DFT results

Formula  Space group  Case  Functional  Volume [Å³ per atom]  expt.
Cu3V  Fm-3m, cubic  -  LDA  11.4  -
AuCu2Li  I-4m2, tetragonal  +1.6% isotropic strain within the (110) plane  vdW-DF3-opt1  13.3  -
disilver carbonate (Ag2CO3)  P2_1/m, monoclinic  -  PET-MAD-S 1.6 (machine-learned potential)  12.5  volume = 12.57 Å³/atom (diffraction)
CrB-type scandium monosilicide  -  +1% isotropic strain within the (100) plane  PBEsol  17.9  -
B4C4La  P-6m2, hexagonal  +2.4% isotropic strain within the (0001) plane  MS1  13.6  -
Ba2BiBr  R-3m, rhombohedral  -  WC  41.2  -
Hg5Se4Te4Zn3  Cm, monoclinic  -  r²SCAN  29.8  -
GeP  P-3m1  -  vdW-DF-cx  20.1  GeP (C2/m): volume = 20.75 Å³/atom (90 K, diffraction)